Simulation summary

α-quartz silicon(IV) oxide (P3₁21, No. 152) was studied in r²SCAN, where its lattice constant a equals 4.926 Å and its lattice constant c equals 5.423 Å. Experiment gives it a = 4.916, c = 5.405 Å (diffraction). Within GGA-PBE, ordered Ge₀.₅Si₀.₅C (R3m, No. 160) is found to have a lattice constant a of 3.173 Å and a lattice constant c of 16.26 Å. Within GGA-PBEsol, a film, in (101̄0) orientation, of zirconium(III) nitride (ZrN) (thickness ≈ 8 Å) is found to have a lattice constant a of 3.163 Å, a lattice constant b of 5.438 Å, a mean distance to the nearest neighbour of 2.223 Å and a height between the outermost atoms of 6.864 Å. Within GGA-PBEsol, a Li-on-Ni substitution (site 4 of 4) in MnFe₂Ni₉ (P4/mmm, No. 123) (11.1% Li doping) is found to have a lattice constant a of 3.533 Å, a lattice constant c of 10.29 Å, a mean distance from the doped site to its 12 nearest neighbours of 2.459 Å and a change in volume per atom of 0.221 %. Within GGA-PBE, a film, in (112̄0) orientation, of calcium disilicide (CaSi₂) (thickness ≈ 10 Å) is found to have a lattice constant a of 4.936 Å, a lattice constant b of 6.738 Å, a mean distance to the nearest neighbour of 2.631 Å and a height between the outermost atoms of 8.219 Å. Within GGA-PBE, Ti6CN5 (C2/m) is found to have a lattice constant a of 5.221 Å, a lattice constant b of 9.039 Å, a lattice constant c of 5.220 Å, a density of 5.281 g/cm³, a mean distance to the nearest neighbour of 2.110 Å and a β of the conventional cell of 109.5 °. Zr2CN (P-3m1) was studied in GGA-PBE, where its lattice constant a equals 3.236 Å, its lattice constant c equals 5.563 Å, its density equals 6.861 g/cm³, its mean distance to the nearest neighbour equals 2.323 Å and its shortest distance between two atoms equals 2.317 Å. A Zr-on-Ti substitution (site 2 of 2) in WTi₃C₄ (R3̄m, No. 166) (site fraction 1/12) was studied in r²SCAN, where its lattice constant a equals 3.079 Å, its lattice constant c equals 30.26 Å, its mean distance from the doped site to its 6 nearest neighbours equals 2.243 Å and its change in volume per atom equals 1.827 %. Within r²SCAN, a Mo-on-W substitution in TaW (Cmmm, No. 65) (6.25% Mo doping) is found to have a lattice constant a of 3.221 Å, a lattice constant b of 4.636 Å, a lattice constant c of 4.511 Å, a mean distance from the doped site to its 8 nearest neighbours of 2.792 Å and a change in volume per atom of -0.029 %. Within GGA-PBEsol, ordered PbS₀.₅Te₀.₅ (R3̄m, No. 166) is found to have a lattice constant a of 4.364 Å and a lattice constant c of 21.32 Å. Within GGA-PBEsol, a Sn-on-Al substitution in ordered Ga₀.₅Al₀.₅N (P3m1, No. 156) (site fraction 1/9) is found to have a lattice constant a of 3.175 Å, a lattice constant c of 5.158 Å, a mean distance from the doped site to its 4 nearest neighbours of 2.126 Å and a change in volume per atom of 3.061 %. BiSb₃Se₃Te₃ (Cm, No. 8) was studied in rev-vdW-DF2, where its lattice constant a equals 7.294 Å, its lattice constant b equals 4.211 Å and its lattice constant c equals 19.86 Å. Within GGA-PBE, a Ta-on-Ti substitution in ordered Hf₀.₅Ti₀.₅Si (Pmc2₁, No. 26) (12.5% Ta doping) is found to have a lattice constant a of 3.720 Å, a lattice constant b of 5.145 Å, a lattice constant c of 6.743 Å, a mean distance from the doped site to its 7 nearest neighbours of 2.714 Å and a change in volume per atom of -0.018 %. A Si-on-Sb substitution (next to 3 Al and 1 In) in In₄AlP₃Sb₂ (Cm, No. 8) (site fraction 1/6) was studied in GGA-PBEsol, where its lattice constant a equals 7.340 Å, its lattice constant b equals 4.245 Å, its lattice constant c equals 17.68 Å, its mean distance from the doped site to its 4 nearest neighbours equals 2.471 Å and its change in volume per atom equals -1.967 %. A Co-on-Si substitution (site 2 of 8) in GeSi₂ (P1, No. 1) (site fraction 1/16) was studied in GGA-PBE, where its lattice constant a equals 3.937 Å, its lattice constant b equals 6.421 Å, its lattice constant c equals 10.26 Å, its mean distance from the doped site to its 4 nearest neighbours equals 2.252 Å and its change in volume per atom equals -1.436 %. A Ti-on-Nb substitution in NbMo₂Al (Ama2, No. 40) (25% Ti doping) was studied in GGA-PBEsol, where its lattice constant a equals 4.992 Å, its lattice constant b equals 7.025 Å, its lattice constant c equals 7.052 Å, its mean distance from the doped site to its 14 nearest neighbours equals 2.891 Å and its change in volume per atom equals -0.776 %.